First-principles data

formula, symmetry, case, theory, remark, result
orthorhombic Mg2CrGa3, Cmcm, -, r²SCAN, -, specific surface energy of the easiest face in its most favourable termination 0.78 J m-2; work function of the most stable termination of the lowest-energy surface 3.87 eV
tetragonal Ni7GaAs2, I4/mmm, (118) face, "BEEF-vdW, on RPBE's structures", -, "ΔE_ads of H* (DFT, BEEF-vdW) -0.69 eV; ΔE_ads of S* (DFT, BEEF-vdW) -1.97 eV; E_ads(H) − E_ads(S) (BEEF-vdW) 1.28 eV"
hexagonal GdRh3B2, P6/mmm, -, r2SCAN+rVV10, -, theoretical density 10.35 g cm⁻³; energy above the lowest-energy combination of other phases -8 meV/atom; cohesive energy 6.48 eV atom⁻¹; D(EF) 0.49 per eV per atom
CdAu2SiO4, I-4, (130) surface, r²SCAN, perhaps lowered by a distortion, surface energy per unit area 0.2 J m-2
Hf7NbN8, Fm-3m, "neutral N vacancy, N-rich", r²SCAN, -, defect formation energy 3.2 eV
tetragonal YPd2P2, I4/mmm, -, DFT-LDA, -, cell volume per atom 16 A^3/atom
Pd8C, Fm-3m, no spin, r²SCAN, -, ΔEf 0.1 eV atom⁻¹
tetragonal BaIn2Te4, I422, -, r2SCAN+rVV10, -, shear modulus 16 GPa; E-modulus 39 GPa
monoclinic ZrMo2O8, C2/c, -, DD-r2SCANH with spin-orbit coupling, -, computed band gap Eg 5.1 eV
tetragonal Ag2MgGeSe4, I-4, -, r2SCAN+rVV10, -, bulk modulus B 53 GPa
orthorhombic Cu3PSe2S2, Pmn2_1, -, r²SCAN, -, ε∞ (r2SCAN) 10.19
Mn3(PO4)2, P21/c, (011) surface, r2SCAN+rVV10, -, surface energy per unit area 0.7 J m-2
hexagonal Mg15Sn, P-6m2, -, r²SCAN, -, theoretical density 2.22 g cm⁻³; energy above the lowest-energy combination of other phases 29 meV/atom; cohesive energy 1.83 eV atom⁻¹; D(EF) 0.40 per eV per atom
orthorhombic perovskite LaScO3, -, pH: 7, "a Pourbaix diagram (r2SCAN, with tabulated energies of ions and oxides)", -, "thermodynamic driving force for aqueous decomposition at pH 7 and a potential of 1.23 V 0.15 eV atom⁻¹; fraction of non-O, non-H atoms dissolved or released as gas at pH 7 and 1.23 V 50 %; V(O-containing solid products)/V(parent) at pH 7, E = 1.23 V 0.4"
trigonal GaGeS3, P-31m, -, r2SCAN+rVV10, -, cell volume per atom 21 A^3/atom
monoclinic KBiO2, C2/c, (010) face, r2SCAN+rVV10, -, surface energy per unit area 0.3 J m-2